Crystal & Symmetry & Case & Functional & Volume [Å³ per atom] & expt. \\
\hline
CdZn2S2Se & I-4m2, #119 & +1% uniaxial strain along [100] & optB88-vdW & 23 & - \\
PtS2 & P-3m1, #164 & -1.6% biaxial strain in the (0001) plane & PBE+D3(BJ) & 17 & unstrained PtS2 (P-3m1): volume = 18.26 Å³/atom (diffraction) \\
beta-K2CO3 & - & - & PET-MAD-S 1.6 (machine-learned potential) & 16 & K2CO3 (P21/c): volume = 15.66 Å³/atom (diffraction) \\
GaN & P6_3/mmc, #194 & - & SCAN & 10 & GaN (P63mc): volume = 11.52 Å³/atom (diffraction) \\
GeSi2O6 & C2 & -1% uniaxial strain along [001] & GGA-PBEsol & 13 & - \\
hexagonal-diamond Ge & P6_3/mmc, #194 & - & MACE-MPA-0 (machine-learned potential) & 24 & Ge (Fd-3m): volume = 22.63 Å³/atom (298 K, diffraction) \\
WMo2 & Fmmm & +2% uniaxial strain along [001] & GGA-PBEsol & 16 & - \\
Ir4CoCu4Al7 & Cmm2 & -2.25% biaxial strain in the (100) plane & MACE-MPA-0 (machine-learned potential) & 13 & - \\
K2TaVO6 & Amm2, #38 & - & PET-OMAD-S (machine-learned potential) & 12 & - \\
WMoO6 & P4mm, #99 & - & GGA-PBEsol & 14 & - \\
FeCo2Ni3 & P2/m & +1% biaxial strain in the (001) plane & EAM (force field) & 11 & - \\
CsRbIn2BrCl5 & Imm2, #44 & - & LDA & 31 & - \\
Pb2ZrHfO6 & Pmm2, #25 & -2% biaxial strain in the (001) plane & r²SCAN & 14 & - \\
Au3CuSn4 & C2/m & - & GGA-PBEsol & 21 & - \\
Al4PAs2Sb & Amm2, #38 & - & GGA-PBEsol & 24 & - \\
BiSbTe3 & R3m, #160 & at 4.5 GPa & PBE+D3(BJ) & 30 & - \\